First-principles data

orthorhombic iron cobalt copper boride (Fe2CoCuB4) (space group Imm2, no. 44)
functional: MACE-MPA-0 (machine-learned potential)
volume: 8 Å³ per atom

cubic Tl3PoF (space group Pm-3m, no. 221)
functional: r2SCAN
ΔEf: -0.9 eV atom⁻¹

rhombohedral iron palladium selenide (FePdSe4) (space group R-3, no. 148)
functional: PBEsol
volume: 17 Å³ per atom

monoclinic Ag2ScAlS2Te2 (space group C2, no. 5)
functional: r2SCAN
me*: 0.44 m_0

monoclinic Ge2Sn3C3 (space group Pm, no. 6), ε_[100] = +1.5%, uniaxial
functional: r2SCAN
DOS near EF (about ±0.2 eV): 0.048 states/eV per atom
total energy per atom referenced to zero strain: 1.665 meV per atom
uniaxial stress (+ tensile, − compressive): 2.023 GPa

tetragonal Mn-Al compound MnAl3 (space group P4_2/mnm, no. 136), +0.8% biaxial strain parallel to (001)
functional: PBEsol
volume: 16 Å³ per atom

orthorhombic strontium cobalt copper oxide (Sr2Co2CuO5) (space group Amm2, no. 38)
functional: HSE06
remark: doubtful: the cells may be in different spin or electronic states, so their differences needn't come from the stated change
magnetic moment: 0.6 μB/atom

trigonal Ni-Pd-Cu-Sn compound Ni2Pd4Cu3Sn3 (space group P3m1, no. 156)
functional: PET-OMat-S (machine-learned potential)
ΔEf: -0.2 eV atom⁻¹

Pt7Ni4 (space group P-1)
functional: PBEsol
ΔEf: 0.0 eV atom⁻¹

tetragonal Y-Zn-Ga compound YZn2Ga2 (space group I4/mmm, no. 139)
functional: MS-PBEl
remark: doubtful: it includes the strain energy of another functional's geometry
ΔEf: -0.5 eV atom⁻¹

orthorhombic zirconium monosilicide (ZrSi) (space group Cmmm, no. 65)
functional: optB88-vdW
volume: 19 Å³ per atom
experiment: ZrSi (Cmcm): volume = 17.49 Å³/atom (diffraction)

tetragonal Y2NBi (space group P4/nmm, no. 129)
functional: rMS-RPBEl
calculated bandgap: 0.0 eV

KNiO6I (space group P312), +2.4% uniaxial strain along [0001]
functional: r2SCAN
remark: doubtful: two programs disagree under PBEsol
median optical excitation energy: 4.026 eV

monoclinic VSb3N5 (space group Cm, no. 8)
functional: PBEsol
volume: 15 Å³ per atom

tetragonal sulfuric anhydride (SO3) (space group P-42_1c, no. 114), pressure: 2 GPa
functional: HSE06+D3(BJ)
calculated bandgap: 7.6 eV

HfZr3Ni2Ge2Si2 (space group Cm), at 5 GPa
functional: LDA
DOS near EF (about ±0.2 eV): 0.571 states/eV per atom

tetragonal Mg-Ga-Al compound MgGa6Al (space group P4/mmm, no. 123)
functional: HSE06
lowest optical-branch frequency at the BZ center (negative for an imaginary mode): 35.38 cm⁻¹

cubic Cs3SO4F (space group P-43m, no. 215)
functional: PBEsol+D3
ΔEf: -2.2 eV atom⁻¹

orthorhombic CrSiO3 (space group Pmma, no. 51)
functional: r2SCAN+rVV10
remark: not the ground state
volume: 12 Å³ per atom

hexagonal rubidium potassium scandium sulfide (RbKSc2S4) (space group P-6m2, no. 187)
functional: DD-RSH-CAM
calculated minimum direct band gap: 4.348 eV

6R-tantalum(IV) selenide (space group R3m, no. 160), pressure: 4.5 GPa
functional: r2SCAN+D3(BJ)-ATM
calculated bandgap: 0.0 eV
experiment: TaSe2 (P63/mmc) at ambient pressure: band gap = 0 eV (a metal, no gap)

tetragonal Hf-Ta-Ru compound Hf2TaRu (space group P4/mmm, no. 123)
functional: LDA
calculated bandgap: 0.0 eV

Nb2AlC MAX phase (space group P6_3/mmc, no. 194), ε_[11-20] = +1.2%, uniaxial
functional: r2SCAN
volume: 15 Å³ per atom

trigonal In3Ga2BSb6 (space group P3m1, no. 156), +2% biaxial strain parallel to (11-20)
functional: PBEsol
volume: 30 Å³ per atom

orthorhombic LuVPO (space group Pmma, no. 51), -1% biaxial strain parallel to (100)
functional: HSE06
magnetic moment: 0.0 μB/atom

tetragonal hafnium tantalum germanide (HfTaGe) (space group P4/nmm, no. 129), pressure: 2.5 GPa
functional: PET-OMat-S (machine-learned potential)
volume: 18 Å³ per atom

monoclinic YLuH2O2S2 (space group Pm, no. 6), +1.2% biaxial strain parallel to (001)
functional: r2SCAN
energy at which optical absorption first reaches 10 per micrometre: 4.030 eV
589 nm reflectivity: 15.40 %
n at 589 nm: 2.292
imaginary part of the refractive index at 589 nm: 0.000
n at 193 nm: 2.229
imaginary part of the refractive index at 193 nm: 1.285

AuCu3-type UPb3 (space group Pm-3m, no. 221)
functional: LDA
DOS near EF (about ±0.4 eV): 2.066 states/eV per atom
highest spin moment of any atom: 2.278 Bohr magnetons
experiment: ordered moment = 1.7 μB (polycrystal, for U, 4.2 K, powder neutron diffraction)

tetragonal hafnium germanide (Hf2Ge) (space group I4/mcm, no. 140), +1.6% equibiaxial strain in (110), other strain components zero
functional: r2SCAN+SOC
remark: doubtful
DOS near EF (about ±0.2 eV): 0.373 states/eV per atom

FeNiSe4 (space group P21/c)
functional: PBEsol
bulk modulus K: 124 GPa

hexagonal hafnium mononitride (HfN) (space group P6_3/mmc, no. 194), initially NiAs-type
functional: vdW-DF-cx
DOS near EF (about ±0.2 eV): 0.352 states/eV per atom
average Fermi velocity: 5.050 10⁵ m/s

rhombohedral Ga4Al3NAs6 (space group R3m, no. 160)
functional: MACE-MPA-0 (machine-learned potential)
lowest optical-branch frequency at the BZ center (negative for an imaginary mode): 32.27 cm⁻¹